formula	symmetry	method	index of refraction	birefringence	observed
strontium lanthanum gallate (SrLaGaO4)	I4mm, tetragonal	r²SCAN, of the electrons alone, at long wavelengths	2.053	0.039	SrLaGaO4 (alloy, I4/mmm): refractive index 2.0189 (in the basal plane, ellipsometry at 488 nm)
SrAgP	P63/mmc, hexagonal	r²SCAN, of the electrons alone, at long wavelengths	3.320	0.716	-
Rb2Ti2O5	C2/m	r²SCAN, of the electrons alone, at long wavelengths	1.840	0.100	-
Ba2PbZrO6	R32, rhombohedral	r²SCAN, of the electrons alone, at long wavelengths	2.234	0.030	-
Sr10Al2ClF25	Fd-3m	r²SCAN, of the electrons alone, at long wavelengths	1.502	0.000	-
orthorhombic iron disulphide	-	r²SCAN, of the electrons alone	3.909	0.357	FeS2 (pyrite type, Pa-3): refractive index 2.5 (at 496 nm)
Na2Ca(CO3)2	P1, triclinic	r²SCAN, of the electrons alone, at long wavelengths	1.550	0.161	Na2Ca(CO3)2 (zemkorite): refractive index 1.535 (at 589 nm, in the basal plane, natural, K-bearing)
caesium cadmium fluoride (CsCdF3)	P63/mmc, hexagonal	r²SCAN, of the electrons alone, at long wavelengths	1.500	0.045	-
RbSr(CO3)F	P-6m2, hexagonal	r²SCAN, of the electrons alone, at long wavelengths	1.520	0.104	-
β-SrCN2	R-3m	r²SCAN, of the electrons alone, at long wavelengths	1.737	0.409	-
Na4Al3Si3O12(NO3)	Ccc2, orthorhombic	r²SCAN, of the electrons alone, at long wavelengths	1.486	0.037	-
lutetium orthoborate (LuBO3)	R3, rhombohedral	r²SCAN, of the electrons alone, at long wavelengths	1.760	0.017	-
CaMgTi2O6	P21/m	r²SCAN, of the electrons alone, at long wavelengths	2.374	0.052	-
sulvanite-type copper tantalum selenide	-	r²SCAN, of the electrons alone	2.565	0.000	-
Cs2MgSiO4	I-4, tetragonal	r²SCAN, of the electrons alone, at long wavelengths	1.720	0.001	-
CaZn(SeCN)4	P-1, triclinic	r²SCAN, of the electrons alone, at long wavelengths	1.874	0.294	-
Pb2ZnTeO6	R-3, rhombohedral	r²SCAN, of the electrons alone, at long wavelengths	2.340	0.002	-
ScGaO3	R3m, rhombohedral	r²SCAN, of the electrons alone, at long wavelengths	2.035	0.060	-
Li2O2	Cmce	r²SCAN, of the electrons alone, at long wavelengths	1.616	0.135	-
Na2MgSiS4	Pc	r²SCAN, of the electrons alone, at long wavelengths	1.881	0.010	-
CaSnSiO5	C2/c, monoclinic	r²SCAN, of the electrons alone, at long wavelengths	1.791	0.048	refractive index 1.784 (malayaite, at 589 nm, single value given for biaxial mineral)
CaZrF6	P42/m	PBEsol, of the electrons alone, at long wavelengths	1.601	0.022	-
SrCaZr2O6	P21/m	r²SCAN, of the electrons alone, at long wavelengths	2.064	0.020	-
NaHfZrN3	C2/m, monoclinic	r²SCAN, of the electrons alone	2.947	0.092	-
BiAl(BO3)2	C2, monoclinic	r²SCAN, of the electrons alone, at long wavelengths	1.725	0.147	-
lithium aluminum tetrafluoride (LiAlF4)	Cccm, orthorhombic	r²SCAN, of the electrons alone, at long wavelengths	1.332	0.014	-
tricesium phosphate (Cs3PO4)	Pmmn, orthorhombic	r²SCAN, of the electrons alone, at long wavelengths	1.655	0.014	-
BiPSeS3	P-1, triclinic	r²SCAN, of the electrons alone	2.622	0.656	-
LiBr(ClO2)	C2/m, monoclinic	r²SCAN, of the electrons alone, at long wavelengths	1.692	0.533	-
alphaII-vanadium oxyphosphate	-	r²SCAN, of the electrons alone, at long wavelengths	2.063	0.283	-
KHCO3	P1	r²SCAN, of the electrons alone, at long wavelengths	1.472	0.167	-
Sr2NiZrO6	R-3, rhombohedral	r²SCAN, of the electrons alone, at long wavelengths	2.660	0.002	-